DFT results

compound & symmetry & system & experiment & functional & magnetic moment per atom [Bohr magnetons per atom] \\
\hline
monoclinic MnS₆F₂ & #12 & ε_biax = -3.6% in the (010) plane, all other strains zero & - & OFR2 & 0.56 \\
tetragonal CuFeSb & #129 & - & saturation moment per atom 0.5667 μB (polycrystal, 2 K, SQUID magnetometry) & DFT (LDA) & 0.72 \\
trigonal CsRbMgCrH₆ & #156 & (101̄1)-layered antiferromagnetic order & - & r²SCAN+rVV10 & 0.00 \\
Mg2Mn2S3Te & Cm & spins parallel & - & PBE0 & 1.25 \\